Computed values

A magnesium-for-germanium substitution (MgGe) in pyrite-type GeN2 (Pa-3, cubic) (with 25% magnesium) was studied in B1WC (remark: doubtful: the moment doesn't fit the electron count, so bands are partly filled on this k-mesh), where its calculated widest gap near the Fermi level equals 2.216 eV, its calculated gap between filled and empty levels equals 0.000 eV, its net spin moment of the cell equals 0.889 μB and its largest spin moment on one atom equals 0.106 μB.

N substituting for O (site 3 of 4) in YScTi2O7 (C2) (14.3% N) was studied in LAK, where its calculated widest gap near the Fermi level equals 2.011 eV and its calculated gap between filled and empty levels equals 1.130 eV.

A bismuth-for-magnesium substitution (BiMg) in α-PbO2-type MgF2 (1 of 8 replaced) was studied in hybrid DFT (HSE06), where its calculated widest gap near the Fermi level equals 4.990 eV, its calculated gap between filled and empty levels equals 2.104 eV, its net spin moment of the cell equals 1 μB and its largest spin moment on one atom equals 0.460 μB. As measured, undoped MgF2 (P42/mnm) has a band gap of 12.4 eV (reflectance).

Al1 O4 W1 (C2/m, monoclinic) was studied in r2SCAN0, where its calculated widest gap near the Fermi level equals 3.335 eV and its calculated gap between filled and empty levels equals 3.335 eV.

A silicon-for-phosphorus substitution (SiP) in H1 Mg1 Na3 O8 P2 (P-1, triclinic) (1 of 6 replaced) was studied in HSEsol (remark: doubtful: the cell isn't fully relaxed), where its calculated widest gap near the Fermi level equals 5.186 eV, its calculated gap between filled and empty levels equals 1.546 eV, its net spin moment of the cell equals 1 μB and its largest spin moment on one atom equals 0.562 μB.

AgC2N2H4S (P-1, triclinic) was studied in WC, where its calculated widest gap near the Fermi level equals 3.101 eV and its calculated gap between filled and empty levels equals 3.101 eV.

Neutral antisite gallium on the indium sublattice (GaIn) (site 2 of 3) in Al2 Ga1 In3 P6 (Pm, monoclinic) (24 atoms/cell) was studied in DFT (PBEsol), where its calculated widest gap near the Fermi level equals 1.391 eV and its calculated gap between filled and empty levels equals 1.391 eV.

Within DD-PBE0, a sulfur-for-oxygen substitution (SO) (site 2 of 6) in Mg1 O5 Sc1 Ta1 (Amm2, orthorhombic) (1 of 30 replaced) is found to have a calculated widest gap near the Fermi level of 5.676 eV and a calculated gap between filled and empty levels of 5.676 eV.

Within M06-2X, a rhodium-for-gallium substitution (RhGa) (6-fold site) in β-Ga2O3 (C2/m, monoclinic) (1 of 12 replaced) is found to have a calculated widest gap near the Fermi level of 7.531 eV and a calculated gap between filled and empty levels of 7.531 eV. Experimentally, undoped Ga2O3 (beta, monoclinic, C2/m) has a band gap of 4.85 eV.

Within hybrid DFT (HSE06), a selenium-for-phosphorus substitution (SeP) in P1 Sb1 Sn1 Zn1 (I212121, orthorhombic) (1 of 8 replaced) is found to have a calculated widest gap near the Fermi level of 0.317 eV and a calculated gap between filled and empty levels of 0.000 eV.

An antimony-for-sulfur substitution (SbS) (site 1 of 3) in In2 S3 (I41/amd, tetragonal) (1 of 24 replaced) was studied in hybrid DFT (HSE06) (remark: doubtful: a missing or small moment may come from starting with too little spin, or none), where its calculated widest gap near the Fermi level equals 0.452 eV, its calculated gap between filled and empty levels equals 0.000 eV, its net spin moment of the cell equals 0.000 μB and its largest spin moment on one atom equals 0.000 μB. Experimentally, undoped In2 S3 (I41/amd) has a band gap of 2.1 eV.

Hg2 Si1 Te4 (I-4, tetragonal) was studied in BEEF-vdW, where its calculated widest gap near the Fermi level equals 0.627 eV and its calculated gap between filled and empty levels equals 0.627 eV.